First-principles data

- magnesium nitride chloride (space group P6̄m2, no. 187): DFT (r2SCAN) (remark: doubtful: it includes the strain energy of another functional's geometry) heat of formation -0.57 eV/atom
- cubic cadmium(II) selenide (space group F4̄3m, no. 216): DFT (r2SCAN) volume per atom 28.9 Å^3/atom; vs expt.: CdSe (P63mc): volume = 28.05 Å³/atom (diffraction)